compound	space group	system	measured	functional	remark	result
CuLi$_{2}$NaO$_{2}$	I4mm	-	-	hybrid DFT (HSE06)	-	theoretical bandgap energy 4.04 eV
Ge$_{2}$Sb$_{2}$Te$_{5}$ (GST)	Cm	+2.4% (100) biaxial strain	-	PET-OMAD-S (machine-learned potential)	-	strain-induced change in total energy 9.247 meV atom⁻¹; mean biaxial stress (tension positive) 1.934 GPa
BiVTe4	Pmn21	on the lattice of BiTaTe4	-	PBE+D3(BJ)	-	average nearest-neighbor distance 2.770 Å; avg. NN distance at the V site (6 neighbors) 2.732 Å
AlIn$_{2}$P$_{2}$As	P3m1	-	-	PBE+D4	without LO-TO splitting	highest phonon wavenumber at q = 0 (without LO–TO splitting) 377 cm^-1
GaS (gallium(II) sulfide)	R-3m	-	GaS (P63/mmc): volume 21.57 Å³/atom (diffraction)	PBE+D3(BJ)	-	average volume per atom 21.6 Å³ per atom
Zn$_{3}$BeSe$_{4}$	P3m1	-	-	PBEsol+D3(BJ)	-	average volume per atom 20.4 Å³ per atom
ordered Sn$_{0.5}$Si$_{0.5}$O$_{2}$	Cmmm	uniaxial [001] strain of +1%	-	DFT (PBE)	-	strain-induced change in total energy 1.020 meV atom⁻¹; uniaxial stress (tension positive) 3.346 GPa
ordered GeS$_{1.75}$Se$_{0.25}$	R3m	-	-	DFT (PBE)	doubtful: the gap is so narrow that the bands may be crossed or inverted	theoretical bandgap energy 0.13 eV
ordered Hf$_{0.5}$Zr$_{0.5}$O$_{2}$	Pmmn	-	-	DFT (PBEsol)	-	theoretical bandgap energy 4.18 eV
ordered Sn$_{0.25}$Ge$_{0.75}$	P3m1	-	-	PET-OMAD-S (machine-learned potential)	-	average volume per atom 25.7 Å³ per atom
AlB$_{5}$N$_{5}$P	Amm2	-	-	PBE+D3(BJ)	-	average volume per atom 10.4 Å³ per atom
CrTa$_{7}$N$_{8}$	P-3m1	-	-	DFT (PBEsol)	-	crystal density 14.41 g/cm^3; average nearest-neighbor distance 2.179 Å; unit cell dimension a 5.746 Å; cell length c 5.764 Å; avg. NN distance at the Ta site (6 neighbors) 2.203 Å
SbO2	P42/mnm	-	-	DFT (r2SCAN)	-	density of electronic states g(E) within roughly 0.2 eV on either side of the Fermi level 0.303 states/eV per atom
Ti$_{3}$MoSi$_{2}$Ge$_{2}$	Pmm2	-	-	DFT (PBEsol)	-	ΔH$_{f}$ -0.46 eV per atom
ordered Sc$_{0.5}$Ga$_{0.5}$N	R-3m	-	-	optB86b-vdW	-	theoretical lowest direct band-gap energy E$_{dir}$ 2.897 eV
ordered GaP$_{0.5}$Sb$_{0.5}$	P-4m2	-	-	GW (G0W0@PBE)	-	theoretical bandgap energy 0.73 eV